{"compound": "C54 TiSi2", "space_group": "Fddd", "system": "at 4 GPa", "method": "PET-OMAD-S (machine-learned potential)", "bulk modulus [GPa]": 156, "lab value": "TiSi2 (Fddd) at ambient pressure: bulk modulus = 148.9 GPa (single crystal, Hill average of Nakamura's measured elastic constants)"}
{"compound": "GaSb", "system": "biaxially strained by +1% in the (110) plane", "method": "PBEsol", "bulk modulus [GPa]": 48, "lab value": "unstrained GaSb (F-43m): bulk modulus = 56.14 GPa (298 K, isothermal)"}
{"compound": "ordered NaI₀.₇₅Cl₀.₂₅", "space_group": "Pm3̄m", "method": "PBE", "bulk modulus [GPa]": 17}
{"compound": "B2 ScCu", "space_group": "Pm-3m", "method": "SCAN", "bulk modulus [GPa]": 106}
{"compound": "1T-S₂Sn", "system": "biaxially strained by -1% in the (0001) plane", "method": "PBE+D3(BJ)", "bulk modulus [GPa]": 38, "lab value": "S2Sn (berndtite, P-3m1): bulk modulus = 29 GPa (single crystal, isothermal, linear P-V fit to 5 GPa, static compression)"}
{"compound": "zinc-blende CdSe", "space_group": "F-43m", "system": "-1.6% biaxial strain in the (001) plane", "method": "PBEsol", "bulk modulus [GPa]": 54, "lab value": "unstrained CdSe (P63mc): bulk modulus = 55 GPa"}
{"compound": "bcc Rb", "method": "optB88-vdW", "bulk modulus [GPa]": 7, "lab value": "bulk modulus = 2.66 GPa (298 K)"}
{"compound": "O3-NaO₂Sc", "method": "PET-OMAD-S (machine-learned potential)", "bulk modulus [GPa]": 105}
{"compound": "ordered In₀.₅Al₀.₅P", "space_group": "P4̄m2", "system": "biaxially strained by +0.8% in the (100) plane", "method": "PBEsol", "bulk modulus [GPa]": 73}
{"compound": "β-brass (CuZn)", "space_group": "Pm3̄m", "method": "r2SCAN", "bulk modulus [GPa]": 134, "lab value": "bulk modulus = 116 GPa"}
{"compound": "moncheite (PtTe₂)", "method": "PET-OMAD-S (machine-learned potential)", "bulk modulus [GPa]": 63}
{"compound": "NiPtCu2", "space_group": "I4/mmm", "method": "EAM (force field)", "bulk modulus [GPa]": 181}
{"compound": "TiHfCN", "space_group": "P4/mmm", "method": "r2SCAN", "bulk modulus [GPa]": 269}
{"compound": "NRuZr₂", "space_group": "P6₃/mmc", "method": "PET-MAD-S 1.6 (machine-learned potential)", "bulk modulus [GPa]": 192}
{"compound": "fcc Sr", "method": "r2SCAN", "bulk modulus [GPa]": 12, "lab value": "bulk modulus = 12.4 GPa (quoted experiment)"}
{"compound": "P₂Ru₂Y", "space_group": "I4/mmm", "method": "PET-OMAD-S (machine-learned potential)", "bulk modulus [GPa]": 166}
{"compound": "InCu2Sb", "space_group": "P-6m2", "method": "PBEsol", "bulk modulus [GPa]": 93}
{"compound": "AlIn₂N₃", "space_group": "P3̄m1", "method": "PBEsol", "bulk modulus [GPa]": 201}
{"compound": "ordered CaSe₀.₇₅S₀.₂₅", "space_group": "Pm3̄m", "method": "PBEsol", "bulk modulus [GPa]": 54}
{"compound": "HI₃K₄", "space_group": "Pm3̄m", "method": "PBEsol", "bulk modulus [GPa]": 12}
{"compound": "HfN₂Nb", "space_group": "P6̄m2", "method": "r2SCAN", "bulk modulus [GPa]": 300}
{"compound": "ordered In₀.₅Al₀.₅N", "space_group": "P3m1", "method": "PBEsol", "bulk modulus [GPa]": 162}
{"compound": "hexagonal NiTe", "method": "SevenNet-0 (machine-learned potential)", "bulk modulus [GPa]": 111, "lab value": "bulk modulus = 103 GPa"}
{"compound": "FeAg3", "space_group": "Pm-3m", "method": "PBEsol", "remark": "not the ground state", "bulk modulus [GPa]": 123}
{"compound": "γ-CMo", "system": "2.5 GPa", "method": "PBEsol", "bulk modulus [GPa]": 383}
{"compound": "Ir2RhAg", "space_group": "P3m1", "method": "PET-OMat-S (machine-learned potential)", "bulk modulus [GPa]": 211}
{"compound": "CsCl-type CaPd", "method": "PET-OMAD-S (machine-learned potential)", "bulk modulus [GPa]": 60}
{"compound": "sphalerite (SZn)", "method": "PBEsol", "bulk modulus [GPa]": 79, "lab value": "bulk modulus = 77.1 GPa"}
{"compound": "CaGaO", "space_group": "P4/nmm", "method": "SevenNet-l3i5 (machine-learned potential)", "bulk modulus [GPa]": 79}
{"compound": "rocksalt CHf", "method": "PBEsol", "bulk modulus [GPa]": 255, "lab value": "bulk modulus = 242 GPa (room-temperature experiment of Brown et al. 1966)"}
{"compound": "geikielite (MgO₃Ti)", "system": "7.5 GPa", "method": "PBEsol", "bulk modulus [GPa]": 207, "lab value": "MgO3Ti (R-3): bulk modulus = 161 GPa (single crystal, high-pressure single-crystal X-ray diffraction)"}
{"compound": "rock-salt NbC", "space_group": "Fm-3m", "method": "PET-OMAD-S (machine-learned potential)", "bulk modulus [GPa]": 265, "lab value": "bulk modulus = 320 GPa (298 K, isothermal)"}